{"compound": "tetragonal Fe₃Co", "space_group": "P4/mmm", "system": "(001) plane strained biaxially by +1.5%", "method": "LAK", "magnetic moment [μB per atom]": 2.5, "expt.": "unstrained Fe0.75Co0.25 (alloy, Im-3m): saturation moment per atom = 2.45 μB (magnetization)"}
{"compound": "orthorhombic Cu₅Cd₃", "space_group": "Pmm2", "method": "revPBE+D3", "average DOS within approximately ±0.2 eV of the Fermi level [states/eV per atom]": 0.321}
{"compound": "alpha-AlLi₃H₆", "system": "uniaxial strain ∥ [0001]: +2%", "method": "PBE+D3(BJ)", "hole conductivity effective mass (directional harmonic mean) [m₀]": 1.024}
{"compound": "cubic CuRbSe", "space_group": "F4̄3m", "method": "r2SCAN meta-GGA", "E_form [eV/atom]": -0.1}
{"compound": "orthorhombic ordered Ga₀.₅Al₀.₅As", "space_group": "Pmc2₁", "method": "GGA-PBEsol", "volume per atom [Å^3/atom]": 23}
{"compound": "tetragonal Ni₃Pd", "space_group": "P4/mmm", "system": "uniaxial strain ∥ [110]: -3.6%", "method": "r2SCAN meta-GGA", "magnetic moment [μB per atom]": 0.6, "expt.": "unstrained Ni0.75Pd0.25 (alloy, Fm-3m): saturation moment per atom = 0.59 μB"}
{"compound": "cubic CsGeI3", "space_group": "Pm-3m", "method": "GGA-PBEsol", "remark": "doubtful: differences from other cells or methods may come from unequal k-meshes, smearings or other settings", "volume per atom [Å^3/atom]": 40, "expt.": "CsGeI3 (R3m): volume = 42.79 Å³/atom (293 K, diffraction)"}
{"compound": "MgO", "space_group": "Fm-3m", "system": "+2% biaxial strain in the (001) plane", "method": "GGA-PBE", "ε(0)": 13, "expt.": "unstrained MgO (cubic, Fm-3m): static permittivity = 9.65 (298 K)"}
{"compound": "tetragonal Cu₂Ag₂PF", "space_group": "P4mm", "system": "under 10 GPa pressure", "method": "optB88-vdW", "calculated band-gap energy [eV]": 0.0}
{"compound": "orthorhombic ordered Hf₀.₇₅Zr₀.₂₅O₂", "space_group": "Amm2", "system": "(100) plane strained biaxially by +0.8%", "method": "GGA-PBEsol", "calculated band-gap energy [eV]": 4.4}
{"compound": "cubic In₃Au", "space_group": "Pm3̄n", "method": "optB88-vdW", "volume per atom [Å^3/atom]": 25}
{"compound": "tetragonal TiSrBaO₄", "space_group": "I4mm", "method": "PBE+U", "calculated band-gap energy [eV]": 2.4}